Computed values

[DFT-r2SCAN] Mn8La18SiSb36 in C2: calculated Eg = 0.00 eV
[r2SCAN0] Zr7LaSr8O24 in P-1: calculated Eg = 0.00 eV
[an optimally tuned hybrid with spin-orbit coupling] InMgCuTe3 in C222_1: calculated Eg = 1.65 eV
[DD-r2SCANH with spin-orbit coupling] MgSbF5 in C2/c: calculated Eg = 8.20 eV
[r2SCAN0] Zr7RhBa16O32 in P4/mmm: calculated Eg = 2.96 eV
[DFT-HSE06] CuAuAl2O4 in P-6m2: calculated Eg = 2.22 eV
[DFT-PBEsol] Mo3Si4 in I4/mmm: calculated Eg = 0.00 eV
[DFT-HSE06] Cd3TeS2 in Fdd2: calculated Eg = 1.67 eV
[HSE06+D3] SnCd3Rb2P4 in Cm: calculated Eg = 0.18 eV
[an optimally tuned hybrid with spin-orbit coupling] cubic La2O3: calculated Eg = 5.59 eV [experiment: La2O3 (C-form, Ia-3): optical gap 5.6 eV (film, onset of strong absorption, UV absorption edge)]
[DFT-HSE06] ZrS3 in P2_1/m: calculated Eg = 1.98 eV [experiment: band gap 1.91 eV]
[DFT-HSE06] cubic ZnS: calculated Eg = 3.38 eV [experiment: band gap 3.6 eV (sphalerite, at Γ)]
[G0W0 with spin-orbit coupling] TaTl3Se4 in I-43m: calculated Eg = 2.76 eV
[DD-r2SCANH with spin-orbit coupling] La2Te4O11 in C2/c: calculated Eg = 5.59 eV
[DFT-HSE06] CaGeB2O6 in R-3: calculated Eg = 6.73 eV
[B3LYP] stishovite (SiO2) in P42/mnm: calculated Eg = 7.80 eV [experiment: optical gap 8.75 eV (single crystal, 290 K, optical absorption threshold)]
[DFT-HSE06] FeGa2F9 in P-3m1: calculated Eg = 5.38 eV
[G0W0 with spin-orbit coupling] LiNbO3-type TaLiO3: calculated Eg = 5.77 eV [experiment: band gap 4.8 eV]
[DFT-HSE06] ordered GeTe0.5Se0.5 in Pm: calculated Eg = 0.20 eV
[DFT-HSE06] C6N16 in P6_3/m: calculated Eg = 3.62 eV
[DD-r2SCANH with spin-orbit coupling] BeCd3Se4 in I-42m: calculated Eg = 2.29 eV
[r2SCAN+rVV10] AlLu4N3 in P6_3/mmc: calculated Eg = 0.00 eV
[DFT-r2SCAN] Zr6CN in P-31c: calculated Eg = 0.00 eV
[DFT-HSE06] Hg3CdTe4 in I-42m: calculated Eg = 0.33 eV
[r2SCAN+rVV10] FeSb3O7 in C222_1: calculated Eg = 0.15 eV
[DFT-HSE06] 4H-SiC in P63mc: calculated Eg = 3.15 eV [experiment: band gap 3.3 eV (4H, indirect)]
[DFT-HSE06] MnGe2Se4 in C2/m: calculated Eg = 1.21 eV
[an optimally tuned hybrid with spin-orbit coupling] SnGeO4 in Cmmm: calculated Eg = 3.67 eV
[r2SCAN+rVV10] ScSbO4 in Cmmm: calculated Eg = 2.36 eV
[DFT-HSE06] kesterite SnZnCu2Se4: calculated Eg = 0.78 eV [experiment: band gap 1.0 eV (tetragonal)]
[DFT-HSE06] ZnErCsTe3 in Cmcm (remark: 4f levels left out): calculated Eg = 2.16 eV [experiment: band gap 2.12 eV (approximate value)]
[HSEsol] CdHg3Mg8Se12 in P1: calculated Eg = 2.27 eV